Calculated properties

Within PBE+U, WEuLuC<sub>2</sub> [Pnma, orthorhombic] is found to have a volume of 17.8 Å³ per atom. Within PBEsol, rhombohedral BiAlO3 [R3c] (+1% biaxial strain in the (0001) plane) is found to have a volume of 11.1 Å³ per atom. Within PBEsol, TaZrC<sub>2</sub> [P4/mmm, tetragonal] is found to have a volume of 11.7 Å³ per atom. Within PET-OMAD-S+D3(BJ) (machine-learned potential), SnMo<sub>3</sub>S<sub>5</sub>Se<sub>3</sub> [P3m1, trigonal] (-3% uniaxial deformation along [11-20]) is found to have a volume of 17.8 Å³ per atom. Zn<sub>2</sub>PbPSb [P4mm, tetragonal] (at 4 gigapascals) was studied in PBE, where its volume equals 23.9 Å³ per atom. Within PBEsol, ordered GeS<sub>0.5</sub>Se<sub>0.5</sub> [Pmmn, orthorhombic] is found to have a volume of 20.1 Å³ per atom. Within PBE, ScB<sub>3</sub>P<sub>4</sub> [R3m, rhombohedral] (at 3 gigapascals) is found to have a volume of 13.6 Å³ per atom. Within rigid-ion Morse (force field), Zr<sub>2</sub>SrBaO<sub>6</sub> [P4/mmm, tetragonal] (-0.75% equibiaxial strain in (001)) is found to have a volume of 14.4 Å³ per atom. Within PET-OMat-S (machine-learned potential), magnesite (MgCO<sub>3</sub>) [R-3c, rhombohedral] is found to have a volume of 9.6 Å³ per atom. When MgCO3 (R-3c) is measured, the volume is 9.32 Å³/atom (diffraction). Co<sub>2</sub>FeBe [P4/mmm, tetragonal] was studied in PBEsol, where its volume equals 9.8 Å³ per atom. Within PET-OMAD-S (machine-learned potential), Sn<sub>4</sub>GeSi<sub>7</sub> [Pm, monoclinic] (-1% equibiaxial strain in (001)) is found to have a volume of 24.1 Å³ per atom. Sc<sub>2</sub>YN<sub>3</sub> [Immm, orthorhombic] (at 2 gigapascals) was studied in PET-OMAD-S (machine-learned potential), where its volume equals 12.1 Å³ per atom.